{"compound": "cubic Ba2CoOsO6", "space_group": "Fm-3m, No. 225", "method": "PBEsol", "remark": "not the ground state", "volume per atom [Å³/atom]": 12.6}
{"compound": "In2NbVO8", "space_group": "P2", "method": "PBEsol", "mass per unit volume [g/cm³]": 6.050, "mean distance to the closest neighbouring atom [angstrom]": 1.893, "lattice parameter a [angstrom]": 4.792, "cell length b [angstrom]": 5.715, "unit-cell edge length c [angstrom]": 5.028, "cell angle beta (conventional cell) [°]": 91.59}
{"compound": "triclinic C3F6", "space_group": "P-1, No. 2", "system": "at 4 GPa", "method": "HSE06+D3(BJ)", "volume per atom [Å³/atom]": 10.6}
{"compound": "monoclinic CoPdNi4", "space_group": "Pm, No. 6", "method": "r²SCAN", "electronic density of states near the Fermi level (within about 0.2 eV) [states/eV per atom]": 0.955, "spin polarization near the Fermi level [%]": -70.08, "highest spin magnetic moment among all atomic sites [μB]": 2.035}
{"compound": "monoclinic C3H9ClGe", "space_group": "P21/m, No. 11", "system": "on the lattice of C3H9ClSi", "method": "LDA", "theoretical bandgap energy [eV]": 5.30}
{"compound": "monoclinic Te2O2SeS", "space_group": "Pm, No. 6", "system": "-1% biaxial strain in the (001) plane", "method": "r²SCAN+D3(BJ)", "orientationally averaged effective hole mass (harmonic average) [m_0]": 0.741, "median optical transition energy [eV]": 4.249, "strain energy [meV atom⁻¹]": 1.242, "average in-plane stress (tensile positive) [GPa]": -0.934}
{"compound": "orthorhombic Sc2Ir2Al", "space_group": "Immm, No. 71", "method": "r²SCAN", "theoretical bandgap energy [eV]": 0.00}
{"compound": "tetragonal ZrTi7Au2Ag2", "space_group": "I4mm, No. 107", "system": "+2.25% biaxial strain in the (001) plane, other dimensions held", "method": "vdW-DF-cx", "theoretical bandgap energy [eV]": 0.00}
{"compound": "monoclinic MgO4", "space_group": "P2/m, No. 10", "method": "PBEsol", "remark": "doubtful: a missing or small moment may come from starting with too little spin, or none", "theoretical bandgap energy [eV]": 0.00}
{"compound": "Cs2CrOBr5", "space_group": "I4mm", "method": "r²SCAN", "remark": "doubtful", "electron effective mass m* [m_0]": 7.01}
{"compound": "tetragonal scheelite BiVO4", "system": "-0.8% biaxial strain in the (001) plane", "method": "PBEsol", "volume per atom [Å³/atom]": 12.5, "experiment": "unstrained BiVO4 (Pbcn): volume 13.44 Å³/atom (diffraction)"}
{"compound": "monoclinic ZrPt3Ge4", "space_group": "Pm, No. 6", "method": "optPBE-vdW", "remark": "doubtful: it includes the strain energy of another functional's geometry", "formation energy [eV/atom]": -0.42}
{"compound": "CrMoIr2", "space_group": "P2/m", "method": "PET-OMat-S (machine-learned potential)", "modulus of rigidity (Hill average) [GPa]": 142.7, "VRH Young's modulus [GPa]": 366.8, "ν (Hill average)": 0.285, "isotropic aggregate VP [km/s]": 5.498, "S-wave velocity of the polycrystalline material [km/s]": 3.016, "Debye characteristic temperature from elastic data [K]": 414.5}
{"compound": "tetragonal Hg2SiS4", "space_group": "I-42m, No. 121", "method": "HSE06", "theoretical bandgap energy [eV]": 2.14}
{"compound": "trigonal Ca2YS3", "space_group": "P-3m1, No. 164", "method": "TM", "electronic density of states near the Fermi level (within about 0.2 eV) [states/eV per atom]": 0.221}
{"compound": "monoclinic Zr2V4Mo2Si3Ge", "space_group": "C2, No. 5", "method": "r²SCAN", "volume per atom [Å³/atom]": 15.2}
{"compound": "tetragonal ScAgOSe", "space_group": "P4/nmm, No. 129", "method": "DSH", "theoretical smallest direct gap [eV]": 2.194}
{"compound": "Ga6AlAs6Sb", "space_group": "R3m", "system": "+1.5% biaxial strain in the (11-20) plane", "method": "PET-OMat-S+D3(BJ) (machine-learned potential)", "volume per atom [Å³/atom]": 24.3}
{"compound": "tetragonal CsKSe", "space_group": "P4/nmm, No. 129", "method": "rMS-RPBEl", "orientationally averaged effective hole mass (harmonic average) [m_0]": 2.253, "median optical transition energy [eV]": 5.553}
{"compound": "trigonal WZrS2Se2", "space_group": "P3m1, No. 156", "method": "optB88-vdW", "electronic density of states near the Fermi level (within about 0.2 eV) [states/eV per atom]": 0.311}
{"compound": "rhombohedral ordered Hf0.75Ti0.25O2", "space_group": "R-3m, No. 166", "method": "HSE06", "volume per atom [Å³/atom]": 10.2}
{"compound": "YFe2C2", "space_group": "I4/mmm", "method": "HISS", "theoretical bandgap energy [eV]": 0.00}
{"compound": "BaLaFeHfO6", "space_group": "I-4", "method": "PBEsol", "remark": "not the ground state", "volume per atom [Å³/atom]": 13.1}
{"compound": "monoclinic La2Zn3Ag5", "space_group": "C2, No. 5", "method": "v2-sregTM", "electronic density of states near the Fermi level (within about 0.2 eV) [states/eV per atom]": 0.637}